Simulation summary

In the lab, GdRh (Pm-3m) shows a formation enthalpy of -140 kJ/mol (give or take 0.022, by direct synthesis calorimetry). CsCl-type GdRh was studied in vdW-DF2, where its formation energy equals -0.9 eV/atom.

Within revTPSS, KO<sub>6</sub>Os<sub>2</sub> (space group Fd-3m, cubic) is found to have a spin moment of Os of 0.00 μB.

As measured, LuFeO3 (Pnma) has a saturation moment per atom of 0.0108 μB (orthoferrite, in a saturating field, weak ferromagnetic moment of canted antiferromagnet). Within r2SCAN+D3, orthorhombic LuFeO3 (space group Pnma) (remark: in its own antiferromagnetic order) is found to have a magnetic moment of 0.0 μB/atom.

Within GGA-PBEsol, filled skutterudite LaOs<sub>4</sub>Sb<sub>12</sub> is found to have a volume of 24 Å³/atom.

Experimentally, CaSnO3 (Pnma) has a = 3.92 Å (perovskite, cubic or pseudocubic perovskite cell, on the paper's own axes). Within vdW-DF2, perovskite calcium metastannate is found to have a lattice constant a of 5.834 Å, a lattice constant b of 8.112 Å and a lattice constant c of 5.648 Å.

Experimentally, AlLiO6Si2 (C2/c) has a shear modulus of 72 GPa (spodumene, single crystal, 298 K, isotropic average) and a Poisson's ratio of 0.26 (spodumene, isotropic Voigt-Reuss-Hill average from single-crystal elastic constants). Experimentally, AlLiO6Si2 (keatite type, P41212) has a Young's modulus of 118 GPa (ceramic). Within r2SCAN+D4, spodumene (AlLiO<sub>6</sub>Si<sub>2</sub>) is found to have an isotropic shear modulus of 86.8 GPa, an isotropic Young's modulus of 218 GPa, an isotropic Poisson's ratio of 0.257, an elastic constant C11 of 234 GPa, an elastic constant C12 of 99.6 GPa and an elastic constant C13 of 108 GPa.

Within HSE, brucite (MDH) (remark: the highest polar mode's) is found to have a TO phonon at Γ of 3907 cm⁻¹.

Within GGA-PBE, AsNb<sub>2</sub>Rb<sub>3</sub>Se<sub>11</sub> (space group Cc, monoclinic) is found to have a lattice constant a of 15.416 Å, a lattice constant b of 13.921 Å, a lattice constant c of 10.214 Å and a cell angle β of 98.19 degrees.

Measurements on TlGaSe2 (C2/c) find a volume of 28.00 Å³/atom (diffraction). monoclinic thallium gallium selenide was studied in r2SCAN-L, where its volume equals 29 Å³/atom.

Experimentally, CuRb2S4V (Fddd) has a = 5.448, b = 13.31, c = 23.431 Å (293 K, diffraction, on the paper's own axes). Within r2SCAN+rVV10, CuRb<sub>2</sub>S<sub>4</sub>V (space group Fddd, orthorhombic) is found to have a lattice constant a of 5.405 Å, a lattice constant b of 13.221 Å and a lattice constant c of 23.186 Å.

Cu<sub>6</sub>La<sub>4</sub>MnS<sub>10</sub> (space group P-1, triclinic) was studied in r2SCAN+D3 (remark: D3 may have made this false), where its lattice constant a equals 6.548 Å, its lattice constant b equals 7.270 Å, its lattice constant c equals 8.768 Å, its cell angle α equals 83.58 degrees, its cell angle β equals 74.33 degrees and its cell angle γ equals 89.91 degrees.

Measurements on Co2MnSn (Fm-3m) find a formation enthalpy of -62.5 kJ/mol (give or take 0.029, at 298 K, by direct synthesis calorimetry). full-Heusler Co<sub>2</sub>MnSn was studied in rVV10, where its formation energy equals -0.1 eV/atom.

AsCNb<sub>2</sub> MAX phase was studied in r2SCANh, where its isotropic shear modulus equals 141 GPa, its isotropic Young's modulus equals 350 GPa, its isotropic Poisson's ratio equals 0.240, its elastic constant C11 equals 372 GPa, its elastic constant C12 equals 121 GPa and its elastic constant C13 equals 160 GPa.

When Ag2Y (I4/mmm) is measured, a = 3.701, c = 9.201 Å (MoSi2 type). Within r2SCAN+D3, Ag<sub>2</sub>Y (space group I4/mmm, tetragonal) is found to have a lattice constant a of 3.684 Å and a lattice constant c of 9.179 Å.

Measurements on MnSi (P213) find a volume of 11.82 Å³/atom (diffraction). B20 MnSi (space group P213) was studied in rev-vdW-DF2, where its volume equals 11 Å³/atom.

Within PBE0, AuCdCsS<sub>2</sub> (space group Cmme, orthorhombic) (geometry: r2SCAN-rVV10) is found to have a computed least direct gap of 3.99 eV.